LiPdGa2 (space group Fm-3m) by MACE-MPA-0 (machine-learned potential) → mean atomic volume 14.8 A^3/atom; vs expt.: volume = 13.87 Å³/atom (diffraction)
wurtzite BeS by PBE → mean atomic volume 14.5 A^3/atom
alpha-GeTe by r2SCAN → mean atomic volume 27.7 A^3/atom; vs expt.: GeTe (Fm-3m): volume = 27.16 Å³/atom (diffraction)
rhombohedral AuAg3In (space group #160), -0.75% biaxial strain in the (0001) plane by SevenNet-l3i5 (machine-learned potential) → mean atomic volume 19.1 A^3/atom